DFT results

At the r²SCAN level, AlMgSi (#129) shows a bulk resistivity × MFP, c direction of 18.92 10⁻¹⁶ Ω m².

According to PET-OMat-S (machine-learned potential), MoNbGe4 (#123) has a bulk elastic modulus of 139 GPa.

According to PBEsol, Sr2PdO3 (Immm) has a frequency of the lowest Γ-point optical mode (negative values denote imaginary frequencies) of -136.3 1/cm.

At the PBEsol level, Hg2MgTe3 (#156) shows an elastic constant C44 of 10.68 GPa, a Poisson's ratio (Voigt–Reuss–Hill average) of 0.356, a polycrystalline longitudinal sound velocity of 2.935 km/s, a polycrystalline transverse sound velocity of 1.386 km/s and a θD^el of 143.0 K.

At the r²SCAN level, ZnLiGe (#186) shows a mean density of states in a window of roughly ±0.2 eV centred on EF of 0.339 states/eV per atom, an orientationally averaged unscreened plasma frequency of 6.711 eV, a bare in-plane plasma frequency ωp,ab of 5.302 eV, a c-axis Drude plasma frequency of 8.883 eV, a ⟨ρλ⟩ (orientational average) of 10.49 10⁻¹⁶ Ω m² and an ab-plane ρ × λ of 15.68 10⁻¹⁶ Ω m².

At the mBJ level, GaAs (+2.25% shear strain between [110] and [001]) shows a calculated Eg (direct) of 1.344 eV. Experiment gives unstrained GaAs (zincblende, F-43m) a band gap of 1.43 eV.

At the r²SCAN level, epsilon-TiH2 (#139) (at 7.5 GPa) shows a mean density of states in a window of roughly ±0.2 eV centred on EF of 0.287 states/eV per atom, a mean magnitude of the group velocity on the Fermi surface of 3.099 10⁵ m/s, an orientationally averaged unscreened plasma frequency of 3.403 eV, a bare in-plane plasma frequency ωp,ab of 3.330 eV, a c-axis Drude plasma frequency of 3.543 eV and a ⟨ρλ⟩ (orientational average) of 15.80 10⁻¹⁶ Ω m².

According to r²SCAN, SiC (#187) has a density ρ of 3.044 g/cm^3, a mean NN distance of 1.768 angstrom, a length of lattice vector a of 3.070 angstrom, a lattice parameter c of 5.359 angstrom and an avg. NN distance at the C site (4 neighbors) of 1.831 angstrom. Experimentally, SiC (α, P63mc) has a density of 3.2 g/cm³ (ceramic, sintered).

At the PBEsol level, C11b PdTi2 shows a V/N of 15.5 Å3/atom. As measured, it has a volume of 16.00 Å³/atom (diffraction).

According to PET-OMAD-S (machine-learned potential), Si2GeSn (#25) (+2.25% biaxial strain in the (001) plane, other dimensions held) has a frequency of the lowest Γ-point optical mode (negative values denote imaginary frequencies) of 76.86 1/cm.

At the PBEsol level, ZnO (at 2.5 GPa) shows a change in cell volume of -1.616 %.

According to PBE, Nb has a V/N of 18.2 Å3/atom. Experiment gives it a volume of 18.56 Å³/atom (diffraction).

According to PBE, NiLaBN (#129) has a V/N of 13.1 Å3/atom. Experimentally, it has a volume of 13.29 Å³/atom (diffraction).

According to PBEsol, BAlN2 (#115) (remark: without LO-TO splitting) has a highest optical phonon frequency at Γ of 938 1/cm.

At the PBEsol level, zinc-blende ZnSe (F-43m) (+1.5% biaxial strain in the (001) plane) shows a CBM effective mass of 0.09 m₀. In the lab, unstrained ZnSe (F-43m) shows an electron mass of 0.17 m_e.

According to HSE06, Sc2InN3 (P-3m1) has a calculated band gap of 2.13 eV.